Crystal & Space group & Case & Method & Remark & Result & lab value \\
\hline
MgIrIn & Pmmm, No. 47 & - & r²SCAN & - & volume 20.4 Å³/atom & - \\
Sr16Rh8Ta7AsO48 & I4/m, No. 87 & (001)-oriented surface & r²SCAN & - & surface energy 1.40 J/m2 & - \\
Y8Sc18SnN27 & P-3m1, No. 164 & - & r2SCANh & - & density 5.05 g/cm³; energy above competing phases 71 meV/atom & - \\
perovskite-type ScRh3B & - & (100)-oriented surface & RPA, on RPBE's structures & - & adsorption energy of CO in the RPA -1.72 eV & - \\
La3Pd4Si4 & Immm & - & r²SCAN & - & formation energy -0.99 eV/atom & - \\
cubic dititanium carbide & - & - & the RPA on formation and cohesion (on r2SCAN's orbitals) & from hcp Ti & formation energy by the RPA -0.69 eV per atom & - \\
Ag16Cd7TcSi8O32 & P1, No. 1 & - & HSE & - & calculated band gap 0.82 eV & - \\
HfO2 & Pca21 & interstitial P & the study of a defect (r2SCAN, against HSE06's band edges) & - & defect's formation energy in mid-gap, under the growth that favours it 4.88 eV; interstitial's formation energy in mid-gap, from its element 4.88 eV & - \\
Ag2Ga2Al7BS16 & C2, No. 5 & - & HSE & - & calculated band gap with spin-orbit coupling 2.75 eV; density 3.00 g/cm³; energy above competing phases 55 meV/atom & - \\
CsBaI3 & Cmcm, No. 63 & - & r2SCAN+rVV10 & - & formation energy -1.94 eV/atom & - \\
ThNF & R-3m & - & r²SCAN & - & calculated band gap 2.58 eV & band gap = 3.0 eV (approximate experimental value) \\
Na3CoO3 & P-1, No. 2 & - & r2SCAN+U & - & largest atomic moment 2.75 μB; magnetisation 0.00 T; lead of parallel spins over the best other order -3 meV per magnetic atom & - \\
C14 MgCo2 & P63/mmc & - & r²SCAN & - & magnetic moment 1.07 μB/atom & - \\
CeB2C2 & P4/mbm, No. 127 & - & r²SCAN & the magnetic order is undecided & largest atomic moment 0.86 μB; magnetisation 0.00 T; size of the spin polarisation at Fermi level 0.00 %; lead of parallel spins over the best other order -1 meV per magnetic atom & ordered moment = 1.5 μB (for Ce, 4.7 K, neutron powder diffraction) \\
CaPd2Cu3 & P6/mmm, No. 191 & (11-21)-oriented surface & RPBE & - & adsorption energy of whole CO2 in RPBE -0.18 eV & - \\
VBO4 & I-4 & (112) surface & r²SCAN & - & surface energy 0.32 J/m2 & - \\